Calculated properties

Crystal & Space group & System & Functional & Remark & Calculated VBM–CBM gap [eV] & experimental value \\
\hline
LiH2N & C2/c & sheet, 2 layers & HISS & - & 4.78 & - \\
rhombohedral TiTaNb$_{2}$C$_{3}$(11$\bar{2}$0) surface & No. 160 & d$_{slab}$ = 4.7 Å & HSE03 & - & 0.00 & - \\
orthorhombic ordered InP$_{0.2}$As$_{0.8}$ & No. 44 & - & evGW0@r²SCAN & - & 0.55 & - \\
Ga2TeSe & Pnma & sheet, 2 layers & LDA & - & 1.06 & GaTe0.5Se0.5 (alloy, monoclinic, C2/m): band gap 1.8 eV (nanostructure, photoluminescence) \\
monoclinic Sn$_{6}$AsTe$_{3}$S$_{2}$(010) surface & No. 12 & d$_{slab}$ = 19.1 Å & HSE06 & - & 0.00 & - \\
hexagonal PtNi$_{2}$Cu$_{3}$(11$\bar{2}$0) surface & No. 187 & d$_{slab}$ = 5.2 Å & HISS & - & 0.00 & - \\
trigonal Be$_{3}$ZnCd$_{2}$Se$_{3}$Te$_{3}$(10$\bar{1}$0) surface & No. 157 & d$_{slab}$ = 6.1 Å & HSE06 & - & 2.92 & - \\
SrO & - & (10-11) film, about 15 Å thick, with Se for the outermost O & HSE12 & - & 2.00 & - \\
Y2SnC & P63/mmc & (11-20) surface, 7.2 Å film & HSE06 & - & 0.00 & - \\
cubic MoAl(110) surface & No. 227 & d$_{slab}$ = 4.4 Å & HSE06 & - & 0.00 & - \\
Pt$_{8}$Pd & - & slab cut parallel to the (110) plane, film thickness ~12 Å, {100}-oriented with respect to the parent cubic axes, Ir in place of the outermost Pt & HSE06 & - & 0.00 & - \\
Pb2HgS3 & C2/m & (100) surface, 12.0 Å film & HISS+SOC & - & 1.87 & - \\
monoclinic ScCr$_{2}$Te$_{4}$(001) surface & No. 12 & d$_{slab}$ = 6.1 Å & PBEsol & - & 0.00 & - \\
ruthenium monoboride & - & slab cut parallel to the (10$\bar{1}$0) plane, with a thickness of about 12 Å & HSE06 & - & 0.00 & - \\
monoclinic PbCdSn$_{2}$S$_{4}$ & No. 6 & ultrathin sheet, 2-layer stack & HSE06 & - & 0.15 & - \\
FeCo3Ge & Cmcm & (010) surface, 14.1 Å film & PBEsol+DMFT & - & 0.00 & - \\
ScBN2 & P3m1 & (11-20) surface, 6.1 Å film & r2SCAN & - & 1.51 & - \\
rhombohedral La$_{2}$GaTe(11$\bar{2}$0) surface & No. 166 & d$_{slab}$ = 10.8 Å & SCAN+rVV10 & - & 0.00 & - \\
Cd4Hg4TeS7 & P1 & - & PBEsol & doubtful: the gap is so narrow that the bands may be crossed or inverted & 0.04 & - \\
tetragonal SrMn$_{2}$C$_{2}$(100) surface & No. 139 & d$_{slab}$ = 3.5 Å & PBEsol & - & 0.00 & - \\
tetragonal KTlSe$_{2}$(100) surface & No. 140 & d$_{slab}$ = 12.0 Å & r2SCAN & - & 1.58 & - \\
InB2P2As & P3m1 & (11-20) surface, 7.0 Å film & SCAN+rVV10 & - & 0.69 & - \\
tetragonal RhNi$_{3}$Al$_{4}$(110) surface & No. 123 & d$_{slab}$ = 8.2 Å & r2SCAN & - & 0.00 & - \\
cubic MgAgBi(110) surface & No. 216 & d$_{slab}$ = 7.0 Å & r²SCAN+SOC & - & 0.00 & - \\